In4NPAs2 [#1], Cm-ordered, unlike-pair fraction 54% by r²SCAN -> volume 24.1 Å³ per atom
Ba3ZrHf2O9 [#123], +0.5% (001) biaxial strain by PBEsol (remark: doubtful) -> hole mass (harmonic mean over directions) 1.211 m_e
KMo2AgC2 [#187] by PW91 -> density of states within about 0.2 eV of the Fermi level 0.612 states/eV per atom
Zr3Ge3N8 [R-3m] by PET-OMAD-S (machine-learned potential) -> elastic constant C44 90.39 GPa, Poisson's ratio (Hill average) 0.273, longitudinal speed of sound in a polycrystal 7.677 km/s, transverse speed of sound in a polycrystal 4.290 km/s, elastic Debye temperature 624.2 K
wurtzite aluminium arsenide, (10-10) biaxial strain, ε∥ = -3%, ε⊥ = 0 by PBEsol -> mean distance to the nearest neighbour 2.409 Å, shortest distance from As to its first shell of neighbours 2.409 Å, longest distance from As to its first shell of neighbours 2.420 Å
BaSc2TiO6 [#44] by HSE06 -> calculated band gap 4.43 eV
GeSi3 [#160], +2.4% (0001) biaxial strain by GW (G₀W₀@PBE) -> calculated smallest direct gap 1.097 eV
In2Ga2AlSb5 [Imm2], -1.5% biaxial strain in the (001) plane by PBE -> volume 32.0 Å³ per atom
Co2Ni2Al3 [#166] by PBEsol -> volume 12.1 Å³ per atom
Ga3As2Sb [Cm] by PET-OMAD-S (machine-learned potential) -> volume 24.6 Å³ per atom
Tl2BiSbTe4 [C2/m], +1.5% uniaxial strain along [100] by PBE -> energy relative to the unstrained cell 0.601 meV/atom, uniaxial stress, positive in tension 0.414 GPa
B1 lutetium monosulfide by MACE-MPA-0 (machine-learned potential) -> energy of formation -1.88 eV per atom [experiment: formation enthalpy = -416.6 kJ/mol (powder, 298 K, Knudsen effusion mass spectrometry with Gibbs-Duhem integration)]